Computed values

* YbCu2 in Imma: DFT (r2SCAN) net magnetic moment 0.00 μB/atom
* Ni2Ga3 in P-3m1: phonons alone in r²SCAN, at 300 K mean free path of electrons at 300 K in r2SCAN 20.3 nm
* gamma-SnF2 in P41212: rev-vdW-DF2 density 4.80 g/cm³, energy above competing phases -41 meV/atom; vs expt.: SnF2 (C2/c): density = 4.85 g/cm³ (293 K)
* Zr6PbBi in Pm-3: linear response in PBEsol electron-phonon coupling λ 1.26
* Na2LiAlF6 in R-3: r²SCAN, of the electrons alone, at long wavelengths refractive index 1.378, birefringence 0.001
* Rb3Hg4Ge3F19 in C2/m: hybrid DFT (HSE06) net magnetic moment 0.00 μB/atom
* NbSeS3 in P-1: hybrid DFT (HSE06) computed band gap 1.41 eV
* TiCoRhBe in F-43m: DFT (r2SCAN) density 7.72 g/cm³, energy above competing phases 30 meV/atom, cohesive energy 5.24 eV/atom, states at Fermi level 0.09 per eV per atom
* Ac2OsTe in Fm-3m: DFT (r2SCAN) formation energy -0.29 eV/atom
* YCu2Ge2 in I4/mmm: phonons alone in PBEsol, at 300 K mean free path of electrons at 300 K 14.7 nm
* LiHCl2 in Fdd2: time-dependent LDA main peak of electron energy loss by TDDFT 19.6 eV
* TiGe2 in Cmcm: DFT (r2SCAN) volume 16.1 Å³/atom; vs expt.: TiGe2 (Fddd): volume = 15.97 Å³/atom (diffraction)
* Rb3Sn2F7 in Fmm2: TASK computed excess of the least direct gap over the band gap in TASK 0.00 eV
* Sr2N in P-3m1: DFT (r2SCAN) formation energy -0.68 eV/atom
* CdSn2Br6 in C2/m: r²SCAN+rVV10 net magnetic moment 0.00 μB/atom
* defect chalcopyrite CdGa2S4 in I-4: r²SCAN+rVV10, averaged at 300 K mean hole mass 1.29 mₑ; vs expt.: hole mass = 0.59 m_e (single crystal, 10 K, analysis of measured exciton spectra)
* K2SnGeH6 in Pm, gap: G0W0, wavelength: 1550, thickness: 500: r²SCAN+rVV10 with independent particles and G0W0's gap, at long wavelengths long-wave refractive index by independent particles 1.93, long-wave birefringence by independent particles 0.067
* Ca4TiN4 in P-1: DFT-PBEsol formation energy -1.26 eV/atom
* NaBiMo2O8 in I-4: hybrid DFT (HSE06) computed least direct gap 4.12 eV
* SiHCl in Pnma: r²SCAN+rVV10 volume 19.5 Å³/atom
* Y4CuS3 in Pm-3m: the learned potential PET-MAD, at its own relaxed structure and not DFT's volume in a learned potential, at its own relaxed structure 21.79 Å³ per atom, formation energy in a learned potential, at its own relaxed structures -1.748 eV per atom, energy above rivals in a learned potential, at its own relaxed structures 36 meV per atom
* NaAuGa in Imm2: DFT (r2SCAN) formation energy -0.35 eV/atom
* Cs2HgCdCl6 in Fm-3m: r²SCAN+rVV10 formation energy -1.68 eV/atom
* CaRu2Si2 in I4/mmm: r²SCAN with the coupling to phonons Sommerfeld coefficient γ in r2SCAN 3.84 mJ/(mol K²)
* RbMg2InCl6 in Fm-3m: HSE06+D3 computed least direct gap 4.81 eV, density 3.17 g/cm³, energy above competing phases 10 meV/atom
* Nd2Ti3O9 in Pnma: DFT (r2SCAN) density 5.59 g/cm³, energy above competing phases 44 meV/atom
* Li2HgS2 in P-4m2: r²SCAN+rVV10 computed band gap 1.57 eV
* Mg2BiI in R-3m: DFT-PBE formation energy -0.44 eV/atom
* ScNbB4 in Immm: DFT (r2SCAN) phonon-limited resistivity at 300 K 8.0 μΩ cm
* CsInSe2 in I-42d: r²SCAN+rVV10 mean electron effective mass 0.35 m_e
* Rb2SnCl6 in Fm-3m: r²SCAN+rVV10 density 3.32 g/cm³, energy above competing phases -162 meV/atom, cohesive energy 3.28 eV/atom
* As3P in R-3m: DFT (r2SCAN) volume 27.6 Å³/atom